Calculated properties

When CoAgRbO₂ in Cccm, #66 is calculated with r²SCAN, the largest spin moment on one atom is 2.520 μB.

When Pd₅Gd₂Sr₂P₅ in Cmcm, #63 is calculated with PBE+U, the largest spin moment on one atom is 6.910 μB.

When Sr2LaRuO6 in R-3 (+3% biaxial strain in the (11-20) plane, other dimensions held) is calculated with PBE0@PBE, the largest spin moment on one atom is 2.033 μB.

We ran TASK on antifluorite ReK₂Br₆ (remark: not the ground state) and found that its largest spin moment on one atom is 2.542 μB.

We ran PBE+U on MnMgTe₂ in P4̄m2, #115 and found that its largest spin moment on one atom is 4.594 μB.

We ran GGA-PBEsol on FeLa2BiO6 in R-3 (+0.8% uniaxial strain along [1-100]) and found that its largest spin moment on one atom is 3.741 μB, its energy relative to the unstrained cell is 0.387 meV/atom and its uniaxial stress, positive in tension is 1.132 GPa.

When a two-dimensional structure of CrAsS₄ (both in-plane lattice constants changed by +0.75%) is calculated with LDA+U (remark: not the ground state), the largest spin moment on one atom is 3.101 μB.

We ran r²SCAN on MnBa₃O₄F in C2/c, #15 and found that its largest spin moment on one atom is 3.540 μB.

When RbV4O8 in Cm is calculated with r²SCAN, the largest spin moment on one atom is 1.680 μB.

We ran MS2 on MnMg₄O₅ in R3̄m, #166 and found that its largest spin moment on one atom is 4.482 μB.

When CrNaSSe in R3m, #160 is calculated with mBJ, the largest spin moment on one atom is 2.840 μB.

We ran GGA-PBE on LaFeSn2 in Cmcm and found that its largest spin moment on one atom is 2.070 μB.

When GaTlNi₂O₅ in Cmcm, #63 is calculated with PBE+U, the largest spin moment on one atom is 1.800 μB.

When Al₄Eu in I4/mmm, #139 is calculated with GGA-PBE, the largest spin moment on one atom is 6.542 μB.

When Mn4CoGeC2 in Fmm2 is calculated with GGA-PBE, the largest spin moment on one atom is 1.550 μB.

When Ti₃SiGe₄ in P3m1, #156 (lattice fixed to that of Sn₃SiGe₄) is calculated with GGA-PBE (remark: doubtful), the largest spin moment on one atom is 1.247 μB.

When Ba₂GeVS₆ in P3̄m1, #164 is calculated with r²SCAN, the largest spin moment on one atom is 1.094 μB.

We ran PBE+U on Fe₃SbO₄F₃ in R32, #155 and found that its largest spin moment on one atom is 3.750 μB.

We ran GGA-PBE on shandite Sn₂Co₃S₂ (+4.5% (101̄0) biaxial strain) and found that its largest spin moment on one atom is 0.440 μB, its energy relative to the unstrained cell is 30.04 meV/atom and its mean in-plane stress, positive in tension is 6.278 GPa. In experiments on unstrained Sn2Co3S2 (rhombohedral shandite-type, kagome Co layers, R-3m), the ordered moment is 0.32 μB (single crystal, for Co, 2 K, bulk magnetization).

When EuSrP₂ in P6̄2m, #189 is calculated with PBE+U, the largest spin moment on one atom is 6.720 μB.

When Mn₄NaF₁₃ in I4̄, #82 is calculated with r²SCAN, the largest spin moment on one atom is 3.790 μB.

We ran WC on goethite (HFeO2) in Pnma (+3% biaxial strain in the (010) plane) and found that its largest spin moment on one atom is 3.637 μB. Experiment gives unstrained HFeO2 (α (goethite), Pnma) an ordered moment of 4 μB (for Fe).

We ran r²SCAN on SnNiLa₂O₆ in P2₁/c, #14 (+0.5% (001) biaxial strain) and found that its largest spin moment on one atom is 1.659 μB.

When Mn₂SSe in P3m1, #156 is calculated with BLYP (remark: not the ground state), the largest spin moment on one atom is 4.711 μB.